crystal & space group & case & expt. & method & remark & result \\
\hline
AgCr$_{4}$NiSe$_{8}$ & F-43m & - & - & PBEsol & doubtful; without LO-TO splitting & highest zone-center phonon frequency 275 cm-1 \\
Cu$_{2}$ZrAs$_{2}$ & P-3m1 & - & - & PET-OMAD-S (machine-learned potential) & - & formation energy -0.48 eV/atom \\
TiAu2 & I4/mmm & +2.4% biaxial strain in the (100) plane, other dimensions held & - & r2SCAN & - & density of states within about 0.2 eV of the Fermi level 0.477 states/eV per atom; mean Fermi velocity 3.427 10⁵ m/s; spin polarisation near the Fermi level 41.15 %; largest spin moment on one atom 0.552 μB; energy relative to the unstrained cell 19.59 meV/atom; mean in-plane stress, positive in tension 7.233 GPa \\
NbRhPb & F-43m & - & - & HSE06 & - & calculated band gap 1.47 eV \\
Ta$_{2}$TiNb$_{3}$ & R-3m & using the Ta$_{2}$Nb$_{3}$V cell parameters & - & PET-OMat-S (machine-learned potential) & - & lowest optical phonon at the zone centre (negative if imaginary) 85.73 cm⁻¹ \\
Sr$_{2}$CdO$_{3}$ & Imm2 & - & - & PBEsol & - & bulk modulus 99 GPa \\
LiNbO3-type ZnSnO$_{3}$ & - & - & band gap 3.4 eV & evGW@r2SCAN & - & calculated smallest direct gap 3.899 eV \\
Ga$_{2}$Te$_{5}$ & Cmc2$_{1}$ & - & Ga2Te5 (I4/m): smallest direct gap 1.36 eV (film, optical absorption corrected for scattering) & HSE06+D3(BJ) & - & calculated band gap 1.10 eV \\
Lu2InSn3O6 & C2/m & -3% biaxial strain in the (010) plane & - & HSEsol+SOC & - & calculated band gap 0.00 eV \\
BaW$_{2}$Se$_{6}$ & C2/m & - & - & LDA & doubtful: it includes the strain energy of another functional's geometry & formation energy -0.60 eV/atom \\
R-Nb$_{2}$O$_{5}$ & - & uniaxial [001] strain of -3% & unstrained Nb2O5 (amorphous): band gap 3.4 eV & SG4 & - & calculated band gap 1.97 eV \\
In$_{7}$P$_{2}$As$_{3}$Sb$_{2}$ & R3m & uniaxial [1-100] strain of -0.75% & - & r2SCAN & without LO-TO splitting & highest zone-center phonon frequency 315 cm-1 \\
CdPb$_{3}$S$_{3}$Se & R3m & - & - & r2SCAN & - & volume 33.0 Å³/atom \\
MgHgSn$_{2}$P$_{4}$ & I-4 & uniaxial [001] strain of +0.8% & - & r2SCAN & - & calculated smallest direct gap 0.946 eV \\
Fr$_{2}$PdH$_{6}$ & Fm-3m & P = 4 GPa & - & PBEsol & - & lowest optical phonon at the zone centre (negative if imaginary) 57.81 cm⁻¹; mean electronic relative permittivity 3.483; long-wavelength refractive index (mean over directions) 1.866; birefringence (extraordinary less ordinary index) 0.000 \\
La$_{2}$GaAl$_{2}$Sn & Amm2 & - & - & HISS & - & density of states within about 0.4 eV of the Fermi level 0.334 states/eV per atom \\